Computed values

crystal & symmetry & measured & theory & result \\
\hline
Mg4Nb2O9 & P-3c1 & - & a calculation of effective masses (r²SCAN on HSE06's structure, without spin-orbit coupling) & electron density-of-states effective mass 1.59 m0; valence-band DOS effective mass 7.19 m0; avg. m_h* 3.36 m0; smallest vertical gap to the next band up among states near the conduction band edge 0.17 eV; effective electron mass m_n* in the direction of lowest mass 1.34 m0; electron effective mass in the heaviest direction 1.94 m0 \\
ZrTiS6 & Pm & - & r²SCAN+rVV10 & electron density-of-states effective mass 1.46 m0; valence-band DOS effective mass 1.74 m0; smallest vertical gap to the next band up among states near the conduction band edge 0.46 eV; effective electron mass m_n* in the direction of lowest mass 0.44 m0; electron effective mass in the heaviest direction 5.76 m0; magnitude of the exchange splitting of the conduction band edge 0.00 eV \\
MgIn2Se2S2 & R-3m & - & r²SCAN+rVV10 & electron density-of-states effective mass 0.17 m0; valence-band DOS effective mass 8.13 m0; smallest vertical gap to the next band up among states near the conduction band edge 1.03 eV; effective electron mass m_n* in the direction of lowest mass 0.16 m0; electron effective mass in the heaviest direction 0.23 m0; magnitude of the exchange splitting of the conduction band edge 0.00 eV \\
wurtzite indium phosphide & - & InP (P63mc): hole mass 0.25 m_e (nanostructure, in the basal plane, magneto-photoluminescence up to 29 T), electron mass 0.078 m_e (nanostructure, along c, magneto-photoluminescence up to 29 T) & a calculation of effective masses (r²SCAN on HSE06's structure, without spin-orbit coupling) & electron density-of-states effective mass 0.09 m0; valence-band DOS effective mass 1.13 m0; avg. m_h* 0.73 m0; smallest vertical gap to the next band up among states near the conduction band edge 0.34 eV; effective electron mass m_n* in the direction of lowest mass 0.08 m0; electron effective mass in the heaviest direction 0.10 m0 \\
AgMg2InS4 & Pmn2_1 & - & r²SCAN+rVV10 & electron density-of-states effective mass 0.25 m0; valence-band DOS effective mass 2.51 m0; smallest vertical gap to the next band up among states near the conduction band edge 0.92 eV; effective electron mass m_n* in the direction of lowest mass 0.24 m0; electron effective mass in the heaviest direction 0.27 m0; magnitude of the exchange splitting of the conduction band edge 0.00 eV \\
wurtzite GaAs & P63mc & GaAs (phase not stated): hole mass 0.082 m_e (smallest effective mass); GaAs (zinc blende, F-43m): electron mass 0.067 m_e (literature value) & a calculation of effective masses (r²SCAN on HSE06's structure, without spin-orbit coupling) & electron density-of-states effective mass 0.06 m0; valence-band DOS effective mass 0.88 m0; avg. m_h* 0.55 m0; smallest vertical gap to the next band up among states near the conduction band edge 0.05 eV; effective electron mass m_n* in the direction of lowest mass 0.06 m0; electron effective mass in the heaviest direction 0.06 m0 \\
YScS3 & Pnma & - & r²SCAN & electron density-of-states effective mass 2.41 m0; valence-band DOS effective mass 0.86 m0; smallest vertical gap to the next band up among states near the conduction band edge 0.00 eV; effective electron mass m_n* in the direction of lowest mass 0.93 m0; electron effective mass in the heaviest direction 2.36 m0; magnitude of the exchange splitting of the conduction band edge 0.00 eV \\
Hf2ZrN4 & Cmcm & - & a calculation of effective masses (r²SCAN on HSE06's structure, without spin-orbit coupling) & electron density-of-states effective mass 0.62 m0; valence-band DOS effective mass 1.40 m0; avg. m_h* 0.91 m0; smallest vertical gap to the next band up among states near the conduction band edge 0.70 eV; effective electron mass m_n* in the direction of lowest mass 0.32 m0; electron effective mass in the heaviest direction 0.53 m0 \\
SiSe2 (silicon diselenide) & I-42d & - & a calculation of effective masses (r²SCAN on HSE06+D3's structure, without spin-orbit coupling) & electron density-of-states effective mass 0.53 m0; valence-band DOS effective mass 2.76 m0; avg. m_h* 1.01 m0; smallest vertical gap to the next band up among states near the conduction band edge 0.12 eV; effective electron mass m_n* in the direction of lowest mass 0.37 m0; electron effective mass in the heaviest direction 0.53 m0 \\
Sr2PdO3 & Immm & - & r²SCAN+rVV10 & electron density-of-states effective mass 1.99 m0; valence-band DOS effective mass 6.27 m0; smallest vertical gap to the next band up among states near the conduction band edge 2.92 eV; effective electron mass m_n* in the direction of lowest mass 0.18 m0; electron effective mass in the heaviest direction 11.48 m0; magnitude of the exchange splitting of the conduction band edge 0.00 eV \\
BeAs2 & I4_122 & - & r²SCAN, without spin-orbit coupling, at 300 K & electron density-of-states effective mass 2.46 m0; valence-band DOS effective mass 0.59 m0 \\
MgAl2Se2S2 & R-3m & - & r²SCAN+rVV10 & electron density-of-states effective mass 1.31 m0; valence-band DOS effective mass 6.42 m0; smallest vertical gap to the next band up among states near the conduction band edge 0.05 eV; effective electron mass m_n* in the direction of lowest mass 0.33 m0; electron effective mass in the heaviest direction 1.11 m0; magnitude of the exchange splitting of the conduction band edge 0.00 eV \\